Calculations on ordered Sn₀.₅Ge₀.₅O in Pmn2₁, No. 31 with rVV10 yield a density of 4.962 g/cm³, a mean distance to the nearest neighbour of 2.034 Å, a lattice constant a of 3.294 Å, a lattice constant b of 9.807 Å, a lattice constant c of 4.627 Å and a mean distance from the O site to its 3 nearest neighbours of 2.076 Å.

Calculations on FeNi₂Zn in Pmmm, No. 47 with DFT-PBE yield a density of 8.410 g/cm³, a mean distance to the nearest neighbour of 2.517 Å, a lattice constant a of 2.591 Å, a lattice constant b of 3.445 Å, a lattice constant c of 5.278 Å and a mean distance from the Fe site to its 12 nearest neighbours of 2.543 Å.

Calculations on ordered In₀.₅Ga₀.₅As in P3m1, No. 156 with DFT-PBEsol yield a density of 5.455 g/cm³, a mean distance to the nearest neighbour of 2.503 Å, a lattice constant a of 4.143 Å, a lattice constant c of 6.849 Å and a mean distance from the As site to its 4 nearest neighbours of 2.549 Å.

With rev-vdW-DF2, we obtain for CrMnCl6 in R3 a density of 3.017 g/cm³, a mean distance to the nearest neighbour of 2.342 Å, a lattice constant a of 5.962 Å, a lattice constant c of 17.14 Å and a mean distance from the Mn site to its 6 nearest neighbours of 2.370 Å.

Calculations on MgPbCSe in R3m with DFT-PBEsol yield a density of 5.904 g/cm³, a mean distance to the nearest neighbour of 2.319 Å, a lattice constant a of 3.916 Å, a lattice constant c of 20.49 Å and a mean distance from the Pb site to its first shell of neighbours of 2.128 Å.

Calculations on A15 Mo₃Ga in Pm3̄n, No. 223 (-0.75% uniaxial deformation along [001]) with DFT-r2SCAN yield a density of 9.875 g/cm³, a mean distance to the nearest neighbour of 2.537 Å, a shortest distance from Mo to its first shell of neighbours of 2.453 Å, a longest distance from Mo to its first shell of neighbours of 3.028 Å and a mean transverse strain of 0.179 %.

Calculations on HfTi₂CN₂ in P3m1, No. 156 with DFT-r2SCAN yield a density of 8.297 g/cm³, a mean distance to the nearest neighbour of 2.166 Å, a lattice constant a of 3.104 Å, a lattice constant c of 7.539 Å and a mean distance from the Ti site to its 6 nearest neighbours of 2.165 Å.

With DFT-PBE, we obtain for BiP₄TaO₁₀ in Pc, No. 7 a density of 4.510 g/cm³, a mean distance to the nearest neighbour of 1.684 Å, a lattice constant a of 7.818 Å, a lattice constant b of 10.25 Å, a lattice constant c of 6.768 Å and a β of the conventional cell of 113.8 °.

Calculations on Cs₂LiGaI₆ in P4/mmm, No. 123 with DFT-PBEsol yield a density of 4.788 g/cm³, a mean distance to the nearest neighbour of 3.025 Å, a lattice constant a of 5.753 Å, a lattice constant c of 11.57 Å and a mean distance from the Ga site to its 6 nearest neighbours of 2.806 Å.

Calculations on CrSi in Pm3̄m, No. 221 with DFT-PBE yield a density of 5.532 g/cm³, a mean distance to the nearest neighbour of 2.499 Å, a lattice constant a of 2.886 Å and a shortest distance from Cr to another atom of 2.499 Å. Measurements on CrSi (B20, P213) find a density of 5.38 g/cm³.

Calculations on PtGe in F4̄3m, No. 216 with DFT-PBEsol yield a density of 10.40 g/cm³, a mean distance to the nearest neighbour of 2.403 Å, a lattice constant a of 5.549 Å and a mean distance from the Pt site to its 4 nearest neighbours of 2.403 Å.

Calculations on LaYGa₂O₆ in P3̄m1, No. 164 with DFT-PBE yield a density of 5.661 g/cm³, a mean distance to the nearest neighbour of 2.020 Å, a lattice constant a of 3.696 Å, a lattice constant c of 11.48 Å and a mean distance from the Ga site to its 5 nearest neighbours of 2.030 Å.

With DFT-PBE, we obtain for InGaAlAs3 in P3m1 a density of 4.721 g/cm³, a mean distance to the nearest neighbour of 2.518 Å, a lattice constant a of 4.152 Å, a lattice constant c of 20.56 Å and a mean distance from the As site to its 4 nearest neighbours of 2.553 Å.

With DFT-PBE, we obtain for NiCuAl₂ in R3m, No. 160 a density of 5.403 g/cm³, a mean distance to the nearest neighbour of 2.501 Å, a lattice constant a of 2.760 Å, a lattice constant c of 24.62 Å and a mean distance from the Ni site to its 12 nearest neighbours of 2.627 Å.

With DFT-PBE, we obtain for Hf₂TiTaO₈ in P2/m, No. 10 a density of 8.153 g/cm³, a mean distance to the nearest neighbour of 2.030 Å, a lattice constant a of 4.809 Å, a lattice constant b of 3.139 Å, a lattice constant c of 9.631 Å and a β of the conventional cell of 90.61 °.

Calculations on Al₈Te₃Se₃S₂ in P3m1, No. 156 with PBE+D3(BJ) yield a density of 3.613 g/cm³, a mean distance to the nearest neighbour of 2.496 Å, a lattice constant a of 3.814 Å, a lattice constant c of 32.83 Å and a mean distance from the Al site to its 4 nearest neighbours of 2.520 Å.

With DFT-PBE, we obtain for Cr₂Si in P3̄m1, No. 164 (remark: doubtful) a density of 6.133 g/cm³, a mean distance to the nearest neighbour of 2.449 Å, a lattice constant a of 4.082 Å, a lattice constant c of 4.957 Å and a mean distance from the Cr site to its 8 nearest neighbours of 2.497 Å.

With DFT-PBEsol, we obtain for BaPbTi₂O₆ in Amm2, No. 38 a density of 7.074 g/cm³, a mean distance to the nearest neighbour of 2.031 Å, a lattice constant a of 7.849 Å, a lattice constant b of 5.635 Å, a lattice constant c of 5.692 Å and a mean distance from the Pb site to its 12 nearest neighbours of 2.816 Å.

Calculations on Ga2AlB3P6 in P3m1 with PBE+D3(BJ) yield a density of 3.285 g/cm³, a mean distance to the nearest neighbour of 2.192 Å, a lattice constant a of 3.209 Å, a lattice constant c of 21.80 Å and a mean distance from the P site to its first shell of neighbours of 2.291 Å.

With DFT-PBEsol, we obtain for LiCuSn in P6₃/mmc, No. 194 a density of 6.390 g/cm³, a mean distance to the nearest neighbour of 2.668 Å, a lattice constant a of 4.461 Å, a lattice constant c of 5.705 Å and a mean distance from the Li site to its 14 nearest neighbours of 2.931 Å.

Calculations on ordered In₀.₅Ga₀.₅S in P3̄m1, No. 164 with PBE+D3(BJ) yield a density of 4.333 g/cm³, a mean distance to the nearest neighbour of 2.442 Å, a lattice constant a of 3.724 Å, a lattice constant c of 15.87 Å and a mean distance from the S site to its 3 nearest neighbours of 2.442 Å.

With DFT (LDA), we obtain for CSi₂O₆ in C222, No. 21 a density of 2.640 g/cm³, a mean distance to the nearest neighbour of 1.475 Å, a lattice constant a of 4.868 Å, a lattice constant b of 8.093 Å, a lattice constant c of 5.242 Å and a mean distance from the C site to its 4 nearest neighbours of 1.366 Å.

With PBE+D3(BJ), we obtain for AuCuBr₂ in P4̄m2, No. 115 a density of 7.559 g/cm³, a mean distance to the nearest neighbour of 2.700 Å, a lattice constant a of 3.851 Å, a lattice constant c of 6.227 Å and a mean distance from the Au site to its 8 nearest neighbours of 2.711 Å.

With DFT-PBEsol, we obtain for Ag₂CdGeSe₄ in Fmm2, No. 42 a density of 5.785 g/cm³ and a mean distance to the nearest neighbour of 2.480 Å.

Calculations on Cu₃Mg₃P₄ in P4̄3m, No. 215 with DFT-PBEsol yield a density of 3.680 g/cm³, a mean distance to the nearest neighbour of 2.397 Å, a lattice constant a of 5.592 Å and a mean distance from the Mg site to its 8 nearest neighbours of 2.682 Å.

With DFT-PBE, we obtain for A-Gd₂O₃ a density of 8.321 g/cm³, a mean distance to the nearest neighbour of 2.326 Å, a lattice constant a of 3.743 Å, a lattice constant c of 5.961 Å and a mean distance from the Gd site to its 7 nearest neighbours of 2.426 Å. When Gd2O3 (phase not stated) is measured, the density is 7.407 g/cm³ (powder, 288 K, printed as relative density).

With DFT-PBEsol, we obtain for MoCuCo₂ in P4/mmm, No. 123 a density of 9.986 g/cm³, a mean distance to the nearest neighbour of 2.503 Å, a lattice constant a of 3.698 Å, a lattice constant c of 3.373 Å and a mean distance from the Mo site to its 12 nearest neighbours of 2.540 Å.

Calculations on NiAg in Cmmm, No. 65 with DFT-PBEsol yield a density of 10.12 g/cm³, a mean distance to the nearest neighbour of 2.600 Å, a lattice constant a of 2.810 Å, a lattice constant b of 4.448 Å, a lattice constant c of 4.375 Å and a mean distance from the Ni site to its 10 nearest neighbours of 2.654 Å.

With DFT-PBE, we obtain for zinc-blende GaP in F4̄3m, No. 216 (+1.6% (001) biaxial strain) a density of 3.939 g/cm³, a mean distance to the nearest neighbour of 2.398 Å, a shortest distance from P to its first shell of neighbours of 2.398 Å, a longest distance from P to its first shell of neighbours of 2.398 Å and a strain normal to the (001) plane of -1.338 %. Experimentally, unstrained GaP (zincblende, F-43m) has a density of 4138 kg/m³ (298 K).

With DFT-PBEsol, we obtain for cubic TaN a density of 15.43 g/cm³, a mean distance to the nearest neighbour of 2.189 Å, a lattice constant a of 4.379 Å and a shortest distance from Ta to another atom of 2.189 Å. Experimentally, TaN (Fm-3m) has a density of 15.6 g/cm³ (δ, fcc) and a = 4.336 Å (δ, fcc).

Calculations on rock-salt BaTe with DFT-r2SCAN yield a density of 4.963 g/cm³, a mean distance to the nearest neighbour of 3.539 Å, a lattice constant a of 7.078 Å and a mean distance from the Te site to its 6 nearest neighbours of 3.539 Å. In experiments on it, the density is 5.13 g/cm³ (298 K) and a = 6.986 Å (diffraction).

Calculations on iron pyrite (FeS₂) with DFT-PBEsol yield a density of 5.234 g/cm³, a mean distance to the nearest neighbour of 2.198 Å, a lattice constant a of 5.340 Å and a mean distance from the Fe site to its 6 nearest neighbours of 2.226 Å. In experiments on it, the density is 5.018 g/cm³ (pyrite, natural mineral, specific gravity) and a = 5.416 Å (diffraction).